Computed values

[r2SCAN] CaAl2O4 in C2: net magnetic moment = 0.00 μB per atom
[r2SCAN] Gd2Sn2O7 in Fd-3m: largest atomic moment = 6.85 μB, magnetisation = 0.00 T, lead of parallel spins over the best other order = -3 meV per magnetic atom [expt.: ordered moment = 6 μB (pyrochlore, for Gd, 0.1 K, powder neutron diffraction)]
[r2SCAN] CrGe in P213, (201) surface: surface energy = 1.10 J/m²
[r2SCAN] diaspore (AlO2H) in Pnma: bulk modulus = 155 GPa [expt.: bulk modulus = 145.3 GPa (ultrasonics by Haussühl)]
[r2SCAN] W2FeB2 in Immm (remark: the magnetic order is undecided): largest atomic moment = 1.61 μB, magnetisation = 0.00 T, size of the spin polarisation at Fermi level = 0.00 %, lead of parallel spins over the best other order = -2 meV per magnetic atom
[r2SCAN] V2CaO6 in C2/m: volume = 12.3 Å³ per atom
[r²SCAN+rVV10] Sb4Te3Se3 in R3m: volume = 30.0 Å³ per atom
[r2SCAN] Ag2PtMg3 in P-3m1: volume = 17.1 Å³ per atom
[r2SCAN] Ni3CdN in Pm-3m: shear modulus = 74 GPa, Young's modulus = 198 GPa
[rev-vdW-DF2] Si2Se in Pmmn: density = 3.41 g/cm³, energy above competing phases = 135 meV/atom
[HSE06, with r²SCAN's spin-orbit correction and a shift set by hand] Bi2InSe4I in C2/m, light: 638, lifetime: 1, gap: HSE06, bands: semilocal, shift: -0.088 (remark: with an input set by hand): calculated band gap in the cell = 1.25 eV
[r2SCAN] double perovskite InKCs2F6: shear modulus = 18 GPa, Young's modulus = 47 GPa